DFT-r2SCAN run on cristobalite-type BAsO4 finished: density ρ = 3.63 g cm⁻³, cohesive energy = 5.23 eV/atom [experiment: density = 3.64 g/cm³]
DFT-r2SCAN run on LaGaWO6 (R3) finished: net magnetic moment μ = 0.00 μB per atom
DFT-r2SCAN run on MgZn3O4 (Cm) finished: incompressibility = 143 GPa
DFT-r2SCAN run on B3 Cs1 F12 Mg1 (R-3, no. 148) finished: net magnetic moment μ = 0.00 μB per atom
r2SCAN+rVV10 run on B8 MgTe finished: modulus of rigidity = 25 GPa, Young's modulus of elasticity = 66 GPa
DFT-r2SCAN run on C2 Mo1 Re3 (P-6m2, no. 187), (20-23) facet finished: E_surf = 3.72 J/m2
r2SCAN+U run on Fe11 O20 Zn4 (I41/a, no. 88) finished: enthalpy of formation = -1.69 eV/atom
r2SCAN+U run on K1 O6 Os1 Sr1 Ti1 (F-43m, no. 216) finished: net magnetic moment μ = 0.00 μB per atom
DFT-r2SCAN run on Hf1 O4 Zn2 (Pbcn, no. 60) finished: net magnetic moment μ = 0.00 μB per atom
anisotropic Eliashberg theory in r2SCAN run on Nb2AlC MAX phase (P63/mmc) finished: r2SCAN superconducting critical temperature from the anisotropic Eliashberg equations = 0.2 K [experiment: superconducting temperature = 0.44 K (roughly)]
DFT-r2SCAN run on Fe4 Ga1 V3 (Im-3m, no. 229) finished: net magnetic moment μ = 0.67 μB per atom
DFT-r2SCAN run on Ca2 Cu2 Te3 (P-3m1, no. 164) finished: volume per atom = 26.7 Å^3/atom
r2SCAN+rVV10 run on Pb2 Po1 S1 (P63/mmc, no. 194) finished: density ρ = 8.69 g cm⁻³, energy above the convex hull of competing phases = 92 meV atom⁻¹, cohesive energy = 3.34 eV/atom
DFT-r2SCAN run on Rh4O3 (P-4m2) (remark: the magnetic order is undecided) finished: largest atom-resolved magnetic moment = 0.10 μ_B, saturation magnetisation μ_0M_s = 0.03 T, modulus of the electron spin polarization P(EF) = 1 %, min(E_non-FM) − EFM = 0.0 meV per magnetic atom
r2SCAN+rVV10 run on Sc2 Se5 Sn1 (C2/m, no. 12) finished: enthalpy of formation = -1.34 eV/atom
r2SCAN+U run on alpha-NaMnO2 (C2/m) finished: modulus of rigidity = 70 GPa, Young's modulus of elasticity = 172 GPa